Simulation summary

L12 Fe3Ga
functional: PBE
ρ: 8.062 g/cc
mean distance to the closest neighbouring atom: 2.585 Å
a: 3.656 Å
average distance from the Ga site to its 12 nearest neighbors: 2.585 Å
experiment: a = 3.679 Å (diffraction)

Ga4AsSb2P (space group #6)
functional: r2SCAN
ρ: 5.195 g/cc
mean distance to the closest neighbouring atom: 2.463 Å
a: 7.166 Å
unit-cell parameter b: 4.139 Å
c: 7.180 Å
∠(a, c) of the conventional cell: 109.4 degrees

GaAlO3 (space group Pm-3m)
functional: PBEsol
ρ: 4.996 g/cc
mean distance to the closest neighbouring atom: 1.969 Å
a: 3.637 Å
average distance from the Ga site to its 12 nearest neighbors: 2.571 Å

Sc2F3Br3 (space group #146)
functional: PBE+D3(BJ)
ρ: 3.470 g/cc
mean distance to the closest neighbouring atom: 2.281 Å
a: 6.187 Å
c: 16.74 Å
average distance from the F site to its 2 nearest neighbors: 2.056 Å

LaMoGe3 (space group #194)
functional: PBE
ρ: 7.474 g/cc
mean distance to the closest neighbouring atom: 2.706 Å
a: 6.338 Å
c: 5.783 Å
average distance from the Mo site to its 6 nearest neighbors: 2.608 Å

Cd4Te3Se (space group Pm-3m)
functional: PBEsol
ρ: 7.278 g/cc
mean distance to the closest neighbouring atom: 2.962 Å
a: 5.924 Å
average distance from the Cd site to its 6 nearest neighbors: 2.962 Å

AsTaO4 (space group #65)
functional: PBE
ρ: 7.120 g/cc
mean distance to the closest neighbouring atom: 2.020 Å
a: 6.798 Å
unit-cell parameter b: 7.002 Å
c: 3.134 Å
average distance from the As site to its 6 nearest neighbors: 2.145 Å

AgSbOTe (space group P3m1)
functional: PBEsol
ρ: 7.342 g/cc
mean distance to the closest neighbouring atom: 2.432 Å
a: 3.525 Å
c: 23.53 Å
mean first-shell distance at the Te site: 2.867 Å

AsO2 (space group #136)
functional: r2SCAN
ρ: 5.444 g/cc
mean distance to the closest neighbouring atom: 1.980 Å
a: 4.613 Å
c: 3.066 Å
average distance from the As site to its 6 nearest neighbors: 1.992 Å

baddeleyite-type TiO2 (space group #14), at 6 GPa
functional: r2SCAN
ρ: 4.708 g/cc
mean distance to the closest neighbouring atom: 1.906 Å
min. NN distance for Ti: 1.865 Å
experiment: TiO2 (akaogiite, P21/c) at ambient pressure: density 4.72 g/cm³

HfGe2TiO8 (space group #65)
functional: PBE
ρ: 6.427 g/cc
mean distance to the closest neighbouring atom: 1.949 Å
a: 6.517 Å
unit-cell parameter b: 6.613 Å
c: 5.989 Å
average distance from the Ge site to its 6 nearest neighbors: 1.941 Å

AuInSe2 (space group #156)
functional: PBE
ρ: 6.584 g/cc
mean distance to the closest neighbouring atom: 2.612 Å
a: 4.363 Å
average distance from the In site to its 4 nearest neighbors: 2.715 Å